Calculated properties

Task: estimate the r2SCAN meta-GGA result for a neutral As-on-Ga antisite in CuPt-ordered InGaAs2 (R3m) (28-atom cell).
Answer: calculated maximum gap around the Fermi energy 0.671 eV and calculated ε(lowest unoccupied) − ε(highest occupied) 0.671 eV
Experiment gives Ga0.5In0.5As (alloy, F-43m) a band gap of 0.72 eV (polycrystal, 300 K, direct, n = 5e16 to 2.5e18 cm-3, photoconductivity).

Task: estimate the r2SCAN meta-GGA result for GaAl5N6 (P31m).
Answer: calculated maximum gap around the Fermi energy 4.435 eV and calculated ε(lowest unoccupied) − ε(highest occupied) 4.435 eV

Task: estimate the GGA-PBE result for hexagonal CsLiSO4 (P6_3).
Answer: calculated maximum gap around the Fermi energy 5.425 eV and calculated ε(lowest unoccupied) − ε(highest occupied) 5.425 eV

Q: What does HSE06 hybrid DFT give for a C_N center (site 3 of 4) in monoclinic GeSi2N4 (P2_1/m) (sublattice concentration 1/16)?
A: The calculated maximum gap around the Fermi energy is 2.645 eV, the calculated ε(lowest unoccupied) − ε(highest occupied) is 2.133 eV, the net magnetic moment of the simulation cell (spin only) is 1 μB and the largest local spin magnetic moment μ_spin is 0.397 μB.

Q: What does HSE06 hybrid DFT give for orthorhombic Ba2SiO4 (Pnma)?
A: The calculated maximum gap around the Fermi energy is 6.465 eV and the calculated ε(lowest unoccupied) − ε(highest occupied) is 6.465 eV.

Task: estimate the GGA-PBEsol result for a V_Cu^0 center in chalcopyrite CuGaS2 (32-site supercell).
Answer: calculated maximum gap around the Fermi energy 0.985 eV and calculated ε(lowest unoccupied) − ε(highest occupied) 0.000 eV
As measured, undoped CuGaS2 (I-42d) has a band gap of 2.4 eV.

Q: What does GFN1-xTB (tight binding) give for a V_Se^0 center (site 1 of 7) in trigonal ordered MoS0.25Se1.75 (P3m1) (36-site supercell) (remark: doubtful: it relaxed to a cell whose proportions differ from the given one's by over 8%)?
A: The calculated maximum gap around the Fermi energy is 0.439 eV and the calculated ε(lowest unoccupied) − ε(highest occupied) is 0.439 eV.

Task: estimate the GGA-PBEsol result for a Nb_Ti center (site 1 of 3) in monoclinic ordered Hf0.25Ti0.75O2 (Cm) (16.7% Nb doping).
Answer: calculated maximum gap around the Fermi energy 2.460 eV and calculated ε(lowest unoccupied) − ε(highest occupied) 0.000 eV

Task: estimate the HSE06 hybrid DFT result for β-BiI (C2/m).
Answer: calculated maximum gap around the Fermi energy 1.142 eV and calculated ε(lowest unoccupied) − ε(highest occupied) 1.142 eV
Experimentally, it has a band gap of 0.14 eV (ARPES on cleaved).

Task: estimate the HSE06 hybrid DFT result for In substituting for Sn in HfSnS2Se2 (P3m1) (1 in 4) (remark: doubtful).
Answer: calculated maximum gap around the Fermi energy 0.986 eV, net magnetic moment of the simulation cell (spin only) 0.000 μB and largest local spin magnetic moment μ_spin 0.000 μB

Q: What does GGA-PBE give for a La_Ca center in rhombohedral ordered Ca0.5Sr0.5F2 (R-3m) (sublattice concentration 1/4)?
A: The calculated maximum gap around the Fermi energy is 6.765 eV and the calculated ε(lowest unoccupied) − ε(highest occupied) is 0.000 eV.

Q: What does GGA-PBEsol give for an Al_Ge center (site 2 of 2) in monoclinic ordered Ge0.3Si0.7 (Cm) (sublattice concentration 1/9)?
A: The calculated maximum gap around the Fermi energy is 0.348 eV and the calculated ε(lowest unoccupied) − ε(highest occupied) is 0.000 eV.
Measurements on Ge0.3Si0.7 (alloy, amorphous) find an optical gap of 1.5 eV (film, hydrogenated (a-SiGe:H), Tauc plot).

Task: estimate the r2SCAN meta-GGA result for monoclinic Mg3AsSb (Pm).
Answer: calculated maximum gap around the Fermi energy 0.869 eV and calculated ε(lowest unoccupied) − ε(highest occupied) 0.869 eV

Q: What does DFT-LDA give for a Zn_Mg^0 center (site 1 of 2) in monoclinic ordered Mg0.4Zn0.6O (Cm) (30-site supercell)?
A: The calculated maximum gap around the Fermi energy is 1.584 eV and the calculated ε(lowest unoccupied) − ε(highest occupied) is 1.584 eV.
As measured, Mg0.4Zn0.6O (alloy, wurtzite, P63mc) has an optical gap of 4.35 eV (film, 298 K, direct-gap plot, excitonic edge, barrier layer, optical transmittance).

Q: What does HSE06@PBE give for a V_Se^0 center (5-fold site) in monoclinic K2Se3 (Cc) (30-site supercell)?
A: The calculated maximum gap around the Fermi energy is 1.461 eV and the calculated ε(lowest unoccupied) − ε(highest occupied) is 1.461 eV.

Q: What does HSE06@PBE give for a V_S^0 center in orthorhombic SiS2 (Ibam) (36-site supercell)?
A: The calculated maximum gap around the Fermi energy is 3.760 eV and the calculated ε(lowest unoccupied) − ε(highest occupied) is 3.760 eV.

Task: estimate the HSE06 hybrid DFT result for a N_O center in hexagonal CuInO2 (P6_3/mmc) (25% N doping) (remark: doubtful: the run may have ended in a false, metastable or unconverged electronic or spin state).
Answer: calculated maximum gap around the Fermi energy 0.822 eV, calculated ε(lowest unoccupied) − ε(highest occupied) 0.000 eV, net magnetic moment of the simulation cell (spin only) 0.359 μB and largest local spin magnetic moment μ_spin 0.153 μB

Task: estimate the r2SCAN+rVV10 result for a S_Se^0 center in trigonal HfZrS2Se2 (P-3m1) (24-site supercell).
Answer: calculated maximum gap around the Fermi energy 0.678 eV and calculated ε(lowest unoccupied) − ε(highest occupied) 0.678 eV

Q: What does HSEsol give for a V_O^0 center in rutile TiO2 (P4_2/mnm) (24-site supercell)?
A: The calculated maximum gap around the Fermi energy is 3.429 eV and the calculated ε(lowest unoccupied) − ε(highest occupied) is 0.000 eV.
In experiments on undoped TiO2 (rutile, P42/mnm), the band gap is 3.0 eV.

Q: What does PBE+D4 give for monoclinic Al2InGaP3As (Cm)?
A: The calculated maximum gap around the Fermi energy is 1.277 eV and the calculated ε(lowest unoccupied) − ε(highest occupied) is 1.277 eV.

Task: estimate the GGA-PBEsol result for a Ga_Sn center in orthorhombic ordered Sn0.5Si0.5O2 (C222_1) (sublattice concentration 1/4).
Answer: calculated maximum gap around the Fermi energy 3.009 eV and calculated ε(lowest unoccupied) − ε(highest occupied) 0.000 eV

Q: What does HSE06@PBE give for a S_Se center (site 2 of 2) in 3R-GaSe (sublattice concentration 1/14)?
A: The calculated maximum gap around the Fermi energy is 1.582 eV and the calculated ε(lowest unoccupied) − ε(highest occupied) is 1.582 eV.
When undoped GaSe (R3m) is measured, the band gap is 2.0 eV.

Q: What does GGA-PBEsol give for Zn substituting for In in Sc2InAl2N5 (R3m) (1 in 4)?
A: The calculated maximum gap around the Fermi energy is 0.817 eV and the calculated ε(lowest unoccupied) − ε(highest occupied) is 0.000 eV.

Q: What does GGA-PBE give for a Hf_Zr center (site 2 of 2) in tetragonal Zr2GeSiO8 (I-4) (sublattice concentration 1/4)?
A: The calculated maximum gap around the Fermi energy is 4.006 eV and the calculated ε(lowest unoccupied) − ε(highest occupied) is 4.006 eV.

Q: What does vdW-DF2 give for an I_Te center (site 1 of 4) in hexagonal GeSb4Te7 (P-3m1) (sublattice concentration 1/28)?
A: The calculated maximum gap around the Fermi energy is 0.222 eV and the calculated ε(lowest unoccupied) − ε(highest occupied) is 0.000 eV.
When GeSb4Te7 (amorphous) is measured, the optical gap is 0.5 eV (film, optical transmission).

Q: What does HSE06 hybrid DFT give for rhombohedral Al2O3 (R-3)?
A: The calculated maximum gap around the Fermi energy is 7.489 eV and the calculated ε(lowest unoccupied) − ε(highest occupied) is 7.489 eV.
As measured, Al2O3 (phase not stated) has a band gap of 8.8 eV.

Q: What does PBE0@PBE give for Sr2MgH6 (P-3m1)?
A: The calculated maximum gap around the Fermi energy is 4.389 eV and the calculated ε(lowest unoccupied) − ε(highest occupied) is 4.389 eV.

Task: estimate the DFT-LDA result for a Si_P center (next to 4 Al) in tetragonal ordered Ga0.2Al0.8P (I-4) (sublattice concentration 1/15).
Answer: calculated maximum gap around the Fermi energy 1.169 eV and calculated ε(lowest unoccupied) − ε(highest occupied) 0.000 eV

Task: estimate the PBE0@PBE result for rhombohedral InGaO3 (R3c).
Answer: calculated maximum gap around the Fermi energy 4.022 eV and calculated ε(lowest unoccupied) − ε(highest occupied) 4.022 eV
When InGaO3 (β-Ga2O3 type, C2/m) is measured, the band gap is 3.3 eV (approximate).

Q: What does HSE06 hybrid DFT give for monoclinic In4Ga3P6As (Cm)?
A: The calculated maximum gap around the Fermi energy is 1.591 eV and the calculated ε(lowest unoccupied) − ε(highest occupied) is 1.591 eV.

Q: What does r2SCAN+rVV10 give for a neutral Mg vacancy in MgCdSSe (P3m1) (36-atom cell)?
A: The calculated maximum gap around the Fermi energy is 2.085 eV and the calculated ε(lowest unoccupied) − ε(highest occupied) is 0.000 eV.

Task: estimate the mBJ result for monoclinic ordered Sc0.5In0.5N (P2/m).
Answer: calculated maximum gap around the Fermi energy 2.196 eV and calculated ε(lowest unoccupied) − ε(highest occupied) 2.196 eV